First-principles data

Within LDA (VWN)+SOC, purple gold (Al2Au) is found to have a N(E) within ~0.2 eV of EF of 0.296 states/eV per atom and a mean Fermi velocity ⟨vF⟩ of 10.28 10⁵ m/s.
Within LDA, RhCu (space group Cmmm) (at 12 GPa) is found to have a V/N of 12.0 Å³ per atom.
Al2CuO4 (space group Fd-3m) was studied in PBEsol, where its bulk modulus equals 199 GPa.
Al2AsPO8 (space group P222) was studied in PBE+D3(BJ), where its electron band mass equals 0.67 m0.
CuRbO (space group I4/mmm) was studied in r2SCAN, where its electron band mass equals 0.52 m0.
Ag3Na3K2Se4 (space group Cm) was studied in PBE, where its V/N equals 29.0 Å³ per atom.
Within PBE0@PBE, a nanosheet of BiSb3S6 (remark: doubtful) is found to have an EA of 3.30 eV.
In experiments on unstrained ZnS (8-layer polytype, P63mc), the volume is 19.71 Å³/atom (diffraction). Within PBE, 8H-ZnS (-1.5% [0001] uniaxial strain) is found to have a V/N of 20.0 Å³ per atom.
Within PBEsol, SnNi2Sc2S (space group R3m) ((0001) biaxial strain, ε = +1%) is found to have a V/N of 17.1 Å³ per atom.
Within CHGNet 0.3.0 (machine-learned potential), L10 NiFe (space group P4/mmm) (-1% biaxial strain in the (001) plane) is found to have a min. optical phonon freq. at Γ (imag. as negative) of 128.1 1/cm.
Within rVV10, PtPdS4O10 (space group P-1) is found to have a min. optical phonon freq. at Γ (imag. as negative) of 59.66 1/cm.
Cd5S3Te2 (space group I-4m2) was studied in PBEsol+D3(BJ), where its electron band mass equals 0.08 m0.
SbTe (space group Fm-3m) (initialized in the R-3m phase) was studied in LDA, where its bulk modulus equals 59 GPa.
As measured, CuTi3 (P4/mmm) has a volume of 15.53 Å³/atom (diffraction). CuTi3 (space group Pm-3n) was studied in LAK, where its V/N equals 16.1 Å³ per atom.
Within PBE, ZrHfGe2 (space group P4/mmm) is found to have a V/N of 20.3 Å³ per atom.
As measured, unstrained TaLiO3 (R3c) has a smallest direct gap of 4.9 eV (298 K). Within HSE06@PBE, TaLiO3 (space group R-3c) ((0001) biaxial strain, ε∥ = +4.5%, ε⊥ = 0) is found to have a calculated Eg (direct) of 4.931 eV.
Within PET-MAD-S 1.6 (machine-learned potential), rutile-type RuO2 (+1% [001] uniaxial strain) is found to have a min. optical phonon freq. at Γ (imag. as negative) of 175.8 1/cm.
Within PBEsol, CuCs2F6 (space group Fm-3m) ((001) biaxial strain, ε = -4.5%) is found to have a total magnetic moment per atom of 0.11 μ_B/atom.
EuAl2Si2 (space group P-3m1) was studied in WC, where its largest single-site spin moment (m_max) equals 6.670 μB.
hexagonal WC (space group P-6m2) was studied in RPBE, where its N(E) within ~0.2 eV of EF equals 0.140 states/eV per atom, its directionally averaged bare plasma frequency equals 3.197 eV, its basal-plane Drude plasma energy ħω_p equals 3.199 eV, its bare c-axis plasma frequency ωp,c equals 3.192 eV, its orientationally averaged ρλ figure of merit equals 26.27 10⁻¹⁶ Ω m² and its resistivity–mean free path product in the basal plane equals 25.20 10⁻¹⁶ Ω m².
Zn6STe5 (space group P-4m2) was studied in LDA (remark: doubtful: it includes the strain energy of another functional's geometry), where its ΔEf equals -0.44 eV per atom.
Within PBE+D3(BJ), Zn2Mg2STe3 (space group Pm) ((001) biaxial strain, ε = -0.8%) is found to have a calculated band-gap energy of 0.55 eV.
In the lab, TiSrO3 (Pm-3m) shows a band gap of 3.26 eV (an indirect gap, at a low temperature, by optical absorption, on a single crystal). Within LDA, tausonite (TiSrO3) (starting from the Pm-3m structure) is found to have a calculated band-gap energy of 1.80 eV.
Sn2RbTlI6 (space group P4/mmm) was studied in PBEsol, where its V/N equals 45.7 Å³ per atom.
TiHfGe2Si2 (space group C2) (+1.6% [001] uniaxial strain) was studied in PBE, where its V/N equals 16.3 Å³ per atom.
AlAgMn6C2 (space group P4/mmm) was studied in PET-OMat-S (machine-learned potential), where its ΔEf equals -0.10 eV per atom.
Within PBE, Hf4CN3 (space group Cmmm) ((001) biaxial strain, ε = -1%) is found to have a maximum distance from C to its first-shell neighbors of 2.268 Å and a strain along the (001) plane normal of 0.635 %.
AlAgCo (space group I4mm) (+0.8% [001] uniaxial strain) was studied in PBE (remark: doubtful), where its N(E) within ~0.2 eV of EF equals 0.494 states/eV per atom.
Experimentally, ZnMgO2 (alloy, P63mc) has a band gap of 4.5 eV (film). Within r2SCAN, ZnMgO2 (space group Cm) is found to have a calculated Eg (direct) of 2.587 eV.
TiLaO2S (space group P4/mmm) (at p = 8 GPa) was studied in PBE, where its N(E) within ~0.2 eV of EF equals 0.366 states/eV per atom.
SnPbLi2 (space group P4/mmm) (+3% [110] uniaxial strain) was studied in PBE (remark: doubtful), where its strain energy Es equals 3.069 meV per atom.
MnCr2Cu3O6 (space group C2/m) was studied in PBE+U, where its total magnetic moment per atom equals 0.83 μ_B/atom.